We ran HSE06 hybrid DFT on ScV$_{2}$ (P6/mmm) and found that its computed energy band gap is 0.00 eV.

We ran AM05 on beta-HgS (F-43m) (+2.4% uniaxial strain along [110]) and found that its computed energy band gap is 0.00 eV. As measured, HgS (F-43m) has an optical gap of 0.54 eV (film, absorption edge from transmission and reflection).

When CoIr$_{7}$ (Fm-3m) is calculated with PBEsol+DMFT, the computed energy band gap is 0.00 eV.

When CuPd$_{8}$ (I4/mmm) is calculated with HSE06 hybrid DFT, the computed energy band gap is 0.00 eV.

We ran sX-LDA on BaCuMg (P4/nmm) and found that its computed energy band gap is 0.00 eV.

When FeSi (Pm-3m) (-1% uniaxial strain along [001]) is calculated with HSE06 hybrid DFT, the computed energy band gap is 0.00 eV. Measurements on unstrained FeSi (P213) find a band gap of 0.04 eV (approximate value, correlation-induced gap).

When AlLaO (P4/nmm) is calculated with r2SCAN meta-GGA, the computed energy band gap is 0.00 eV.

We ran GW (G0W0@r2SCAN) on BaMg2Si2O7 (C2/c) (-2% uniaxial strain along [100]) and found that its computed energy band gap is 7.37 eV.